PBE+D3(BJ) predicts that a free-standing 2D crystal of VSe₂ (vanadium diselenide) in P3̄m1, no. 164 (2 layers) has an energy of cleavage of 0.62 J/m².
MS2 predicts that K₂TeO₃ (potassium tellurite) in P3̄, no. 147 (remark: doubtful: it includes the strain energy of another functional's geometry) has a formation energy of -1.64 eV/atom.
r2SCAN predicts that the (112̄0) AlInNSb surface in P3m1, no. 156 (9.7 Å film) has a work function Φ of 4.57 eV.
MACE-MPA-0 (machine-learned potential) predicts that a neutral Pd vacancy in shandite-type Pb₂Pd₃S₂ (28-atom cell, from the pure elements) has an E_form of 0.62 eV.
SevenNet-0 (machine-learned potential) predicts that As substituting for S (next to 3 Hg and 1 Zn) in MgHgZn2S4 in P3m1 (1 in 16) has an energy of substitution of 1.08 eV.
MACE-MPA-0 (machine-learned potential) predicts that a neutral Ga-on-P antisite defect (next to 2 Al, 1 Ga and 1 In) in ordered In₀.₄Ga₀.₄Al₀.₂P in Cm, no. 8 (30-atom cell, from the pure elements) has an E_form of 1.63 eV.
r2SCAN predicts that a (010)-oriented surface of BaAg₂TiS₄ (barium silver titanium sulfide) in I222, no. 23 (3.5 Å film) has a calculated energy band gap of 1.94 eV.
r2SCAN gives the (010) surface of W2MoSi6 in Fmmm (3.9 Å film) a work function Φ of 4.55 eV.
Experimentally, Rb2TiCl6 (Fm-3m) has a formation enthalpy of -1767 kJ/mol. PET-MAD-S 1.6 (machine-learned potential) gives vacancy-ordered double perovskite rubidium hexachlorotitanate a formation energy of -2.13 eV/atom.
PBEsol predicts that ordered YAl₀.₅Ga₀.₅O₃ in R3, no. 146 has a crystal density of 5.833 g cm⁻³, a mean nearest-neighbour (NN) spacing of 1.964 angstrom, an a-axis lattice constant of 5.329 angstrom, a cell parameter along the c axis of 12.87 angstrom and an average distance from Y to its 6 nearest neighbors of 2.346 angstrom.
PBEsol gives a substitutional Bi atom (site 1 of 2) in Se (selenium) in C2, no. 5 (under +2% of biaxial strain in the (11-20) plane, 16.7% Bi) an a-axis lattice constant of 7.173 angstrom, a length of lattice vector b of 3.974 angstrom, a cell parameter along the c axis of 5.240 angstrom, a doped-site bond distance d_avg, averaged over the 2 nearest neighbours of 2.857 angstrom and a per-atom volume change ΔV/V_0 of 0.459 %.
PBE+rVV10L predicts that the (11-20) surface of AgGaSbCl in R3m (8.7 Å film) has a VBM depth below vacuum of 5.23 eV.
PBE predicts that N substituting for O in Li8HfO6 in R-3 (8.33% N) has an a-axis lattice constant of 5.511 angstrom, a cell parameter along the c axis of 15.57 angstrom, a doped-site bond distance d_avg, averaged over the 6 nearest neighbours of 2.097 angstrom and a per-atom volume change ΔV/V_0 of 1.448 %.
PBE gives a free-standing 2D crystal of ordered PtSe₀.₅S₀.₅Te (remark: doubtful) an EA of 4.94 eV.
r²SCAN+D3(BJ) gives a vanadium-for-Sn substitution in Ge₂O₆Sn in C2/c, no. 15 (1 in 4) (remark: doubtful: it includes the strain energy of another functional's geometry) an energy of substitution of -1.89 eV.
r2SCAN predicts that ZnHgTe2 in Cm has an average distance from Zn to its 4 nearest neighbors of 2.655 angstrom.
In the lab, bulk Sb2Te3 (R-3m) shows a band gap of 0.28 eV. PBE+D4 gives a free-standing 2D crystal of Sb₂Te₃ (antimony telluride) in Pnma, no. 62 (2 layers) a calculated energy band gap of 0.52 eV.
PET-OMat-S (machine-learned potential) predicts that a neutral Ag vacancy in K₂AgBi intermetallic in Cmcm, no. 63 (32-atom cell, from the pure elements) has an E_form of 0.69 eV.
rev-vdW-DF2 predicts that a sheet of Sn3Ge5S4Se4 in Pm (1 layer) (remark: doubtful) has an EA of 4.12 eV.
PBE+D3(BJ) gives a sheet of HfSnSe4 in C2/m (2 layers) a mean nearest-neighbour (NN) spacing of 2.672 angstrom, a thickness between the outermost atoms of 9.421 angstrom and a mean layer spacing of 6.118 angstrom.
revPBE+D3(BJ) gives CsLiBrCl in P4/nmm a mean atomic volume of 31.6 Å³/atom.
PBEsol gives neutral interstitial H in Br₂ClTl₃ in P6̄m2, no. 187 (under -2.4% of biaxial strain in the (0001) plane (on the ordered crystal's own axes), 24-atom cell) (remark: doubtful: the moment doesn't fit the electron count, so bands are partly filled on this k-mesh) a total spin magnetic moment of the cell of 0.889 Bohr magnetons and a maximum site-projected spin moment of 0.305 Bohr magnetons.
PBEsol predicts that a (001)-oriented surface of BaCuO₂ (barium cuprate) in Cmcm, no. 63 (4.0 Å film) has a surface energy per unit area of 0.67 J/m².
PBE predicts that thortveitite-type cadmium pyroarsenate has a closest atom–atom distance of 1.714 angstrom.